LiDyS2 (R-3m): calculated and measured properties

Lattice constant a
- calculated, PBE: 3.911 Å
- lab: 3.897 Å

Lattice constant c
- calculated, PBE: 18.51 Å
- lab: 18.47 Å